The (112) surface of Dy2Ni2Cu in Immm (no spin) was studied in r2SCAN meta-GGA, where its surface energy equals 1.37 J/m^2.

orthorhombic GaZr6N4 (130) in Cmcm was studied in r2SCAN meta-GGA, where its ΔE_F* (r2SCAN) equals -2.867 eV.

orthorhombic TiMoSi in Pnma was studied in r2SCAN meta-GGA, where its theoretical density equals 6.29 g/cm3, its decomposition energy (negative if stable) equals -8 meV atom⁻¹, its cohesive energy equals 5.65 eV atom⁻¹ and its electronic DOS g(EF) equals 0.46 per eV per atom.

hexagonal pentatitanium trisilicide was studied in RPBE, where its RPBE adsorption energy of H equals -1.204 eV.

Within r²SCAN+rVV10, monoclinic Ba2NbN3 (010) in C2/c is found to have a surface energy of 0.67 J/m^2.

Within RPBE, rhombohedral Ta5Ni8 (0001) in R-3m (remark: on the second side of (0001), next to Ni and Ta) is found to have a dissociative chemisorption energy of CH4 with fragments on neighbouring sites at the RPBE level of -0.37 eV.

tetragonal ThMgIn2 in P4/mmm was studied in r2SCAN meta-GGA, where its E_surf for the lowest-energy termination of the most easily formed face equals 0.92 J/m^2.

Within r2SCAN meta-GGA, cubic ordered InSb0.125As0.875 in F-43m is found to have an E_f of -0.36 eV atom⁻¹.

orthorhombic Ti3CuN in Cmcm was studied in r2SCAN meta-GGA, where its E_f equals -0.94 eV atom⁻¹.

Within r2SCAN meta-GGA, hexagonal LaY in P63/mmc is found to have a volume per atom of 35.3 Å³ per atom.

cubic uranium dinitride in Fm-3m was studied in HSE06 hybrid DFT, where its calculated band gap Eg equals 1.46 eV.

In the lab, SrSb2O6 (P-31m) shows a band gap of 5.0 eV (powder, optical). PbSb2O6-type SrSb2O6 in P-31m was studied in G0W0 from r²SCAN, where its calculated Eg^QP (G₀W₀) equals 5.73 eV.

Within DFT (PBEsol), orthorhombic indium tungstate is found to have an E_f of -2.01 eV atom⁻¹.

Experimentally, NiB (Cmcm) has a band gap of 0 eV (metallic, no gap). CrB-type nickel monoboride was studied in r2SCAN meta-GGA, where its calculated band gap Eg equals 0.00 eV.

cubic La2Pt2O7 in Fd-3m was studied in a fit to the RPA's screening (on r²SCAN's bands), where its screening parameter μ equals 1.40 Å⁻¹.

Within r2SCAN meta-GGA, tetragonal Be2SnSiP4 in I-4 is found to have an optical dielectric constant calculated with r2SCAN of 9.33.